Computed values

Formula  Space group  Case  Method  Result  expt.
ScNb2Pd  F-43m  -  r2SCAN meta-GGA  magnetic moment per atom 0.00 Bohr magnetons per atom  -
NaCl-type magnesium polonide  -  -  r2SCAN+rVV10  magnetic moment per atom 0.00 Bohr magnetons per atom  -
InMoO₃  R3c, #161  start: HSE06  DFT (HSE06)  bandgap of the HSE06 calculation used as input to G0W0 1.13 eV  -
MnMoN  Pmn2₁, #31  -  r2SCAN meta-GGA  cell volume per atom 11.5 Å³/atom  -
HfAlC  P3, #143  -  r2SCAN meta-GGA  E_form -0.69 eV atom⁻¹  -
Be₄BO₄N  Cmc2₁, #36  -  r2SCAN meta-GGA  magnetic moment per atom 0.00 Bohr magnetons per atom  -
calcite-type strontium carbonate  -  -  r2SCAN+U  cell volume per atom 14.4 Å³/atom  SrCO3 (Pnma): volume = 12.84 Å³/atom (diffraction)
YNiHfN₃  Pnma, #62  -  r2SCAN meta-GGA  cell volume per atom 11.4 Å³/atom  -
La₂Ni₁₇  P6/mmm, #191  -  r2SCAN meta-GGA  magnetic moment per atom 0.44 Bohr magnetons per atom  -
ZnSbCl₇  C2/c, #15  -  r2SCAN+rVV10  cell volume per atom 26.1 Å³/atom  -
TaCo3CuAs4  P21/m  -  r2SCAN+rVV10  D_calc 9.56 g cm⁻³; decomposition energy ΔE_d (compound minus competing phases) 59 meV/atom; atomisation energy per atom 4.66 eV atom⁻¹; electronic density of states at the Fermi level N(E_F) 0.35 per eV per atom  -
Sc₂GaB₂  Pmma, #51  -  r2SCAN meta-GGA  magnetic moment per atom 0.00 Bohr magnetons per atom  -